Simulation summary

[DFT-HSE06] Ca3MoO6 (R-3, No. 148): average volume per atom = 13.8 A^3/atom
[r2SCAN+rVV10] Ag3SiS4 (I-42m, No. 121): average volume per atom = 21.4 A^3/atom
[r2SCAN+rVV10] K2MnS2 (Ibam, No. 72): average volume per atom = 26.1 A^3/atom; vs measured: volume = 27.06 Å³/atom (diffraction)
[DFT-HSE06] La3AgSnSe7 (P6_3, No. 173): average volume per atom = 26.9 A^3/atom
[r2SCANh] CdZn7Te8O32 (C2, No. 5): average volume per atom = 11.3 A^3/atom
[r2SCAN+rVV10] WGa15Ge4Sb8Te4 (Cm, No. 8): average volume per atom = 27.4 A^3/atom
[DFT-PBEsol] TaMo5 (C2/m, No. 12): average volume per atom = 15.7 A^3/atom
[r2SCAN+U] Rb16Fe15PtF48 (Fmmm): average volume per atom = 14.7 A^3/atom
[DFT-r2SCAN] AuBiAs (P213): average volume per atom = 24.1 A^3/atom
[DFT-r2SCAN] NbGa3 (I4/mmm): average volume per atom = 15.7 A^3/atom; vs measured: volume = 15.69 Å³/atom (diffraction)
[DFT-r2SCAN] BaTiN2 (P4/nmm, No. 129): average volume per atom = 16.0 A^3/atom
[r2SCAN+rVV10] Sc2OsZn (P4/mmm, No. 123): average volume per atom = 17.4 A^3/atom
[DFT-r2SCAN] Hf3FeGe3 (C2/m, No. 12): average volume per atom = 17.1 A^3/atom
[r2SCAN+rVV10] LaPdI (P-3m1, No. 164): average volume per atom = 32.4 A^3/atom
[DFT-r2SCAN] Fe4Ni15Sn (P4/m, No. 83): average volume per atom = 11.2 A^3/atom
[DFT-r2SCAN] Nd3Si6N11 (P4bm, No. 100): average volume per atom = 12.3 A^3/atom
[DFT-r2SCAN] Li3RhH4 (Cmcm, No. 63): average volume per atom = 9.2 A^3/atom
[r2SCAN+U] Mn24BrF47 (P1, No. 1): average volume per atom = 13.1 A^3/atom
[r2SCAN+rVV10] AgBiS (Pnma, No. 62): average volume per atom = 27.6 A^3/atom
[r2SCAN+rVV10] AgNb2S4 (P3m1, No. 156): average volume per atom = 18.8 A^3/atom
[r2SCAN+rVV10] Li3SmCl6 (R3): average volume per atom = 21.6 A^3/atom
[DFT-r2SCAN] RbNaPrNbO5 (P4/nmm): average volume per atom = 15.6 A^3/atom
[DFT-r2SCAN] stannite Cu2HgSnTe4: average volume per atom = 30.3 A^3/atom
[DFT-r2SCAN] Y2Ru2Ga (Immm, No. 71): average volume per atom = 20.0 A^3/atom